Calculated properties

[DFT-PBEsol] fluorite calcium fluoride: static dielectric constant = 7.8; vs experimental value: static permittivity 6.81 (fluorite, at 1 MHz)
[PET-MAD-S 1.6 (machine-learned potential)] InAl2P2Sb in P3m1, trigonal, in the InAl2P2As lattice: lowest optical phonon at the zone centre (negative if imaginary) = 34.37 cm⁻¹
[DFT-PBE] TiTaAl2 in P4/mmm, tetragonal: resistivity times mean free path, ρλ (along c) = 10.88 10⁻¹⁶ Ω m²
[DFT-r2SCAN] ScN in Fm-3m, on the lattice of InN: Poisson's ratio (Hill average) = 0.153, longitudinal speed of sound in a polycrystal = 8.845 km/s, transverse speed of sound in a polycrystal = 5.662 km/s, elastic Debye temperature = 794.5 K; vs experimental value: unstrained ScN (Fm-3m): Debye temperature 721 K
[CHGNet 0.3.0+D3(BJ) (machine-learned potential)] MgAgAs-type ScAuSn, +3% [001] uniaxial strain (remark: without LO-TO splitting): highest zone-center phonon = 136 cm⁻¹
[MACE-MPA-0 (machine-learned potential)] hcp Mg in P63/mmc, -1.2% biaxial strain in the (11-20) plane: volume = 22.5 Å³ per atom; vs experimental value: unstrained Mg (P63/mmc): volume 23.24 Å³/atom (diffraction)
[PET-MAD-S 1.6 (machine-learned potential)] AuCuSnSb in P3m1, trigonal: shear modulus (Hill average) = 28.96 GPa, Young's modulus (Hill average) = 77.93 GPa, elastic constant C11 = 122.2 GPa, elastic constant C12 = 68.67 GPa, elastic constant C13 = 57.20 GPa, elastic constant C33 = 147.1 GPa
[DFT-PBEsol] EuCd2Ag3 in Cmmm, orthorhombic: formation energy = -0.22 eV per atom
[DFT-PBE] HfMoCo2Si2 in Pmc21, orthorhombic, (001) biaxial strain, ε = -0.75%: longest distance from Si to its first shell of neighbours = 2.702 Å, strain normal to the (001) plane = 0.626 %
[PET-OMat-S (machine-learned potential)] BaCa2Bi2 in P-3m1, trigonal: shear modulus (Hill average) = 14.55 GPa, Young's modulus (Hill average) = 36.70 GPa, elastic constant C11 = 45.93 GPa, elastic constant C12 = 20.12 GPa, elastic constant C13 = 17.25 GPa, elastic constant C33 = 33.46 GPa
[MEAM (force field)] Mn2Fe2CoNi3 in P4mm, tetragonal, under 5 GPa pressure: volume = 11.2 Å³ per atom
[DFT-PBEsol] germanium dioxide in P6422, hexagonal (remark: doubtful): mean distance to the nearest neighbour = 1.736 Å, lattice constant c = 5.897 Å, mean distance from the Ge site to its 4 nearest neighbours = 1.736 Å
[GLLB-SC] indium(III) chloride, ultrathin sheet: electron effective mass = 1.00 electron masses
[rev-vdW-DF2] HfZr2S6 in P-3m1, trigonal: volume = 22.2 Å³ per atom
[EAM (force field)] CoPt in Pm-3m, cubic, in the CoFe lattice: bulk modulus = 375 GPa
[GFN1-xTB (tight binding)] B4N3P in Cm, +1.5% biaxial strain in the (001) plane: electron effective mass = 2.07 electron masses